Calculated properties

β-Sn3N4, (0001) facet, 5.2 Å film | rev-vdW-DF2 (remark: doubtful: it includes the strain energy of another functional's geometry) | specific surface energy 1.67 J m⁻²
MgGeN2 (space group P3m1), gallium on the germanium site (GaGe), under -0.5% of biaxial strain in the (0001) plane (on the ordered crystal's own axes), 1 in 9 | GGA-PBEsol | computed gap between the highest occupied and lowest unoccupied levels 0.000 eV
ScMnNi2P2 (space group Pmc21), (010) surface, 13.7 Å film | r²SCAN (remark: doubtful: it includes the strain energy of another functional's geometry) | specific surface energy 1.87 J m⁻²
hexagonal ZnS, (10-10) facet, 10.0 Å film | PET-OMat-S (machine-learned potential) | specific surface energy 0.38 J m⁻²
Ag4SO (space group P-43m) | SevenNet-l3i5+D3(BJ) (machine-learned potential) | V/N 21.7 Å³ per atom
Mo2CoAl (space group F-43m), neutral molybdenum vacancy defect (VMo) (next to 4 Co and 4 Mo), 32-atom cell | GGA-PBE | average DOS within approximately ±0.4 eV of the Fermi level 0.996 states/eV per atom
KH (space group Fm-3m) | GGA-PBEsol | V/N 21.6 Å³ per atom [experimental value: volume = 23.15 Å³/atom (diffraction)]
ZrSiO4 (space group I41/amd) | r²SCAN | V/N 10.9 Å³ per atom [experimental value: volume = 10.86 Å³/atom (diffraction)]
chalcopyrite AgAlSe2 (space group I-42d), (1 1 0) facet, 10.7 Å film | r²SCAN | ionisation energy 6.04 eV
Ga2Al2As3Sb (space group R3m) | PET-MAD-S 1.6 (machine-learned potential) | lowest ω_opt(Γ) (< 0 if imaginary) 48.51 cm⁻¹
HfZr2TiN2 (space group Amm2), (0 1 0) facet, 15.4 Å film | PET-OMAD-S (machine-learned potential) | specific surface energy 2.10 J m⁻²
CaB6 (space group Pm-3m), (1 1 0) facet, 11.7 Å film | r²SCAN (remark: doubtful: the k-mesh, or the interpolation on it, may be too coarse) | work function φ 5.16 eV [experimental value: CaB6 (Pm-3m): work function = 2.86 eV (Richardson constant 2.6 A/cm2K2)]